Computed values

- C7H5NO5Sr (P-1): r²SCAN+rVV10 gap slope with pressure -23.0 meV/GPa, calculated gap slope with log volume 0.77 eV, calculated least direct gap slope with log volume 0.78 eV, hydrostatic bulk modulus 33.6 GPa
- Th3N4 (R-3m): GW (G0W0@r²SCAN) calculated least direct gap 2.95 eV, quasiparticle weight at valence top 0.77, quasiparticle weight at conduction bottom 0.80, calculated band gap with spin-orbit coupling 2.39 eV, calculated least direct gap with spin-orbit coupling 2.85 eV; vs lab value: band gap 1.7 eV
- RbAgHgCl5 (C2/c): r²SCAN+rVV10 nearest neighbours (Hg–Cl) 2.32 Å, nearest neighbours (Ag–Cl) 2.42 Å, nearest neighbours (Rb–Cl) 3.28 Å
- CaSn3Te4 (I4/mmm): r²SCAN+rVV10 band centre from the valence band top (filled shells, Te 5p) -3.06 eV
- PuO2(SeO3) (P21/m): r²SCAN+rVV10 hole mass (at 4° from a) 3.8 m_e, hole mass (along b) 4.7 m_e, hole mass (at 4° from the normal to the ab plane) 14 m_e
- NiFe2Br8 (C2/m): r²SCAN+U+rVV10 calculated least direct gap 2.04 eV
- VOF2 (P1): HSE06 hybrid DFT sizes of the largest moments within atomic spheres (V) 1.43 μB, sizes of the largest moments within atomic spheres (O) 0.17 μB
- Sc3Ir6Si5 (Pmmn): r2SCAN meta-GGA resistivity times mean free path along worst axis 49.8 ×10⁻¹⁶ Ω m²
- Ba3CaPb2 (Ibam): r2SCAN meta-GGA electrons per atom (filled shells, Ba 5p) 6.0, band centre from the valence band top (filled shells, Ba 5p) -14.42 eV, electrons per atom (filled shells, Pb 6s) 1.8, band centre from the valence band top (filled shells, Pb 6s) -7.92 eV, electrons per atom (filled shells, Pb 6p) 4.4, band centre from the valence band top (filled shells, Pb 6p) -1.04 eV
- BaIn4Sn2 (Cmmm): r2SCAN meta-GGA mean Bader charge (Ba) 1.30 e, mean Bader charge (In) -0.02 e, mean Bader charge (Sn) -0.61 e
- Na2InUBr8 (P2/m): r²SCAN+U hole mass (along b) 42 m_e
- Pd3Al7 (Im-3m): r2SCAN meta-GGA formation energy -0.55 eV/atom